First-principles data

| Crystal | Symmetry | Case | Functional | Remark | Result | experiment |
|---|---|---|---|---|---|---|
| SnSi3 (100) | No. 31 | 6.0 Å layer with hydrogen surface passivation | rVV10 | doubtful: it includes the strain energy of another functional's geometry | E_surf with the bulk solid and H2 molecules as reference states 0.298 J m⁻² | - |
| MoWSe3Te | No. 156 | In substitutional on W (In_W), substitution level 1/4 | PBE+D3(BJ) | - | computed largest spacing between adjacent energy levels near the Fermi level 0.354 eV; computed energy gap between occupied and unoccupied states 0.000 eV | - |
| Zn2SeTe | No. 3 | - | Stillinger-Weber (force field) | doubtful: it relaxed to a cell whose proportions differ from the given one's by over 8% | bulk modulus B 93 GPa | - |
| TeSe | No. 5 | - | PBEsol | - | formation enthalpy -0.02 eV atom⁻¹ | - |
| rock-salt HfC | Fm-3m | (110) surface, 9.9 Å film | WC | - | WF 3.56 eV | HfC (Fm-3m): work function = 3.47 eV (298 K) |
| CaSi (calcium monosilicide) | - | film with its surfaces parallel to the (001) planes, thickness of about 10 Å, with substitution of the outermost Ca by Sr | PBEsol | - | WF 2.86 eV | - |
| Cu4NaS4 | No. 164 | - | WC | doubtful: it includes the strain energy of another functional's geometry | formation enthalpy -0.40 eV atom⁻¹ | - |
| CuNiCo | No. 156 | - | LDA | - | DOS near EF (about ±0.4 eV) 1.102 states/eV per atom; spin polarisation in the vicinity of the Fermi level -54.63 %; maximum local spin moment 1.460 μ_B | - |
| InScGeSiO7 | No. 1 | - | PBEsol | - | hole effective mass (harmonic mean over directions) 2.012 mₑ; mixing enthalpy with respect to Cm In2GeSiO7 and Cm Sc2GeSiO7 2.440 meV per atom | - |
| L12 Ir3Zr (111) | - | 13.8 Å thin film | PBE | - | WF 4.68 eV | - |
| Ga2AlN3 (100) | No. 44 | 6.3 Å thin film | r²SCAN+D4+SOC | doubtful: it includes the strain energy of another functional's geometry | γ_surf 2.39 J m⁻² | - |
| SnCoNa2O4 | No. 12 | Sb substitutional on Co (Sb_Co), substitution level 1/4 | PBE | - | lattice parameter along the a axis 11.08 Å; lattice parameter b 3.192 Å; c lattice constant 5.677 Å; average distance from the impurity site to the 6 nearest atoms 2.297 Å; per-atom volume change ΔV/V0 4.655 % | - |
| trigonal tellurium (0001) | - | 11.9 Å thin film | PBE | - | γ_surf 0.28 J m⁻² | - |
| Cs2NaInCl6 (cesium sodium indium chloride) | No. 225 | - | r²SCAN | - | average volume per atom 29.4 A^3/atom | - |
| HfTiO4 (hafnium titanate) | No. 12 | (001) surface, 7.2 Å thin film | PBEsol | - | γ_surf 0.87 J m⁻² | - |
| Zn2STe (11-20) | No. 160 | 4.1 Å thin film | HSE06@PBE | - | computed band-gap energy 3.52 eV | bulk ZnS0.5Te0.5 (alloy): band gap = 2.36 eV |
| BP (boron phosphide) | - | film with its surfaces parallel to the (110) planes, thickness of about 10 Å, with substitution of the outermost P by As | PBE | - | electron affinity 4.50 eV | - |
| CaBrCl (calcium bromide chloride) | No. 10 | (110) surface, 10.6 Å thin film | r²SCAN | - | electron affinity 1.99 eV | - |
| Al4LiNa3O8 | No. 5 | neutral O vacancy (V_O) (site 3 of 4), simulation box of 32 atoms | r²SCAN | - | computed largest spacing between adjacent energy levels near the Fermi level 3.292 eV; computed energy gap between occupied and unoccupied states 3.292 eV | - |
| Ga2SeS | No. 160 | 2D slab, thickness 1 layer | revPBE+D3(BJ)+SOC | doubtful | ionization potential 5.79 eV | - |
| fluorite calcium fluoride | - | - | PBE | - | average volume per atom 14.0 A^3/atom | volume = 13.50 Å³/atom (100 K, diffraction) |
| cubic magnesium stannide | - | - | PBEsol | doubtful | DOS near EF (about ±0.2 eV) 0.087 states/eV per atom | - |
| SnPbCs2Cl6 | No. 225 | - | r²SCAN | - | conduction-band effective mass 0.24 mₑ | - |
| wolframite InTaO4 | P2/c | (001) surface, 10.3 Å film | optB86b-vdW | doubtful: it includes the strain energy of another functional's geometry | γ_surf 1.61 J m⁻² | - |